- Ga₂SnGeSb₂Te₈ (Pm, No. 6): SevenNet-0 (machine-learned potential) (remark: doubtful: it includes the strain energy of another functional's geometry) formation energy -0.2 eV/atom
- BaRhO₆Br (P312, No. 149): HSE06 formation energy -0.8 eV/atom
- MgZnLa₂Ge₂ (Immm, No. 71): PBEsol formation energy -0.6 eV/atom
- Nb₂ZrSe₆ (C2/m, No. 12): rVV10 formation energy -0.9 eV/atom
- ZnGa₂GeO₆ (P6̄m2, No. 187): rev-vdW-DF2 formation energy -1.6 eV/atom
- Ag₄Sn (C2/m, No. 12): optB88-vdW (remark: doubtful: it includes the strain energy of another functional's geometry) formation energy 0.1 eV/atom
- YAgCuZn (F4̄3m, No. 216): r²SCAN formation energy -0.2 eV/atom
- kravtsovite (PdAg₂S): r²SCAN formation energy -0.2 eV/atom
- HfRuFeGe (F4̄3m, No. 216): rev-vdW-DF2 formation energy -0.5 eV/atom
- BST 50/50 (Imm2, No. 44): PBEsol formation energy -3.3 eV/atom
- TaNiGe (P4/nmm): optB88-vdW formation energy -0.3 eV/atom
- IrNi₃Si₂ (P6̄m2, No. 187): RPA@r2SCAN formation energy -0.4 eV/atom
- Hf₃ZrBi₂As₂ (P3m1, No. 156): r2SCAN+SOC formation energy -0.8 eV/atom
- Mg₂Pt₂ZnIn (P4̄m2, No. 115): MACE-MPA-0 (machine-learned potential) formation energy -0.5 eV/atom
- HfPtS2Se2 (Cm): rVV10 formation energy -0.9 eV/atom
- RuPt₄NiGe₄ (Amm2, No. 38): LDA (remark: doubtful: it includes the strain energy of another functional's geometry) formation energy -0.3 eV/atom
- tungsten hemicarbide (Pnma, No. 62): PBEsol formation energy -0.1 eV/atom; vs experimental value: W2C (β): formation enthalpy -26 kJ/mol, or -0.0898 eV/atom (single crystal)
- ordered Ga₀.₄Al₀.₆As (Cm, No. 8): HSE06 formation energy -0.6 eV/atom
- C₄H₅NO₄S (P1̄, No. 2): rVV10 formation energy -0.5 eV/atom
- RbNa₂Tl₃I₆ (C2/m, No. 12): vdW-DF-C09 (remark: doubtful: it includes the strain energy of another functional's geometry) formation energy -1.4 eV/atom
- Ba₄CuAuSi₆ (Fmm2, No. 42): LDA (remark: doubtful: it includes the strain energy of another functional's geometry) formation energy -0.5 eV/atom
- Pb₄Sn₃S₇ (R3m, No. 160): r²SCAN formation energy -0.6 eV/atom
- VPt3 (Pm-3m): PBEsol formation energy -0.5 eV/atom; vs experimental value: VPt3 (I4/mmm): formation enthalpy -110 kJ/mol, or -0.284 eV/atom (direct synthesis calorimetry at 1473 K)
- KTl₂TaSe₄ (I4̄2m, No. 121): GAM formation energy -0.6 eV/atom